Q: What does DFT-r2SCAN give for a Mo substitutional on Ru (MoRu) in tetragonal Ta2RuPt (I4/mmm) (1 in every 8 substituted)?
A: The lattice constant a is 4.087 Å, the lattice constant c is 7.678 Å, the mean distance from the doped site to its 12 nearest neighbours is 2.868 Å and the change in volume per atom is 0.620 %.

Task: estimate the DFT-r2SCAN result for tetragonal Mg5Rh4In (P4/mmm).
Answer: lattice constant a 3.140 Å and lattice constant c 16.37 Å

Q: What does DFT-r2SCAN give for cubic Ba2CdReO6 (Fm-3m)?
A: The lattice constant a is 8.339 Å.
Experimentally, it has a = 8.326 Å (300 K, synchrotron X-ray powder diffraction).

Q: What does DFT-PBEsol give for an ultrathin sheet of GdSI?
A: The lattice constant a is 4.187 Å, the lattice constant b is 5.326 Å and the height between the outermost atoms is 6.704 Å.

Task: estimate the DFT-r2SCAN result for monoclinic Sr2NiAuAl4 (Pm).
Answer: lattice constant a 4.166 Å, lattice constant b 7.310 Å, lattice constant c 6.153 Å, density 5.072 g/cm³, mean distance to the nearest neighbour 2.643 Å and mean distance from Au to its 6 nearest neighbours 2.614 Å

Task: estimate the HSE06+D3 result for ZrSe2Cl2 (C2/m).
Answer: lattice constant a 6.483 Å, lattice constant b 12.19 Å, lattice constant c 6.972 Å, density 4.154 g/cm³, mean distance to the nearest neighbour 2.457 Å and β of the conventional cell 111.7 °

Task: estimate the DFT-HSE06 result for a Bi substitutional on Y (BiY) in A-type Y2O3 (P-3m1) (1 in every 12 substituted).
Answer: lattice constant a 3.660 Å, lattice constant c 5.869 Å, mean distance from the doped site to its 7 nearest neighbours 2.474 Å and change in volume per atom 1.387 %

Q: What does DFT-r2SCAN give for MnRh2Ga (Fm-3m)?
A: The lattice constant a is 6.020 Å.

Task: estimate the DFT-PBEsol result for tetragonal Hf2MnRh (P4/mmm).
Answer: lattice constant a 3.164 Å, lattice constant c 6.353 Å, density 13.44 g/cm³, mean distance to the nearest neighbour 2.722 Å and shortest distance between two atoms 2.699 Å

Task: estimate the DFT-HSE06 result for a C substitutional on O (CO) in low cristobalite (SiO2) (dopant: C, 3.12%).
Answer: lattice constant a 5.094 Å, lattice constant c 7.132 Å, mean distance from the doped site to its 2 nearest neighbours 1.797 Å and change in volume per atom 1.980 %

Task: estimate the DFT-r2SCAN result for cubic CaMgAgGa (F-43m).
Answer: lattice constant a 6.972 Å, density 4.743 g/cm³, mean distance to the nearest neighbour 3.019 Å and shortest distance between two atoms 3.019 Å

Q: What does DFT-r2SCAN give for a Ta substitutional on Hf (Ta_Hf) in cubic Hf3VC4 (Pm-3m) (1 in every 12 substituted)?
A: The lattice constant a is 4.529 Å, the mean distance from the doped site to its 6 nearest neighbours is 2.224 Å and the change in volume per atom is -0.632 %.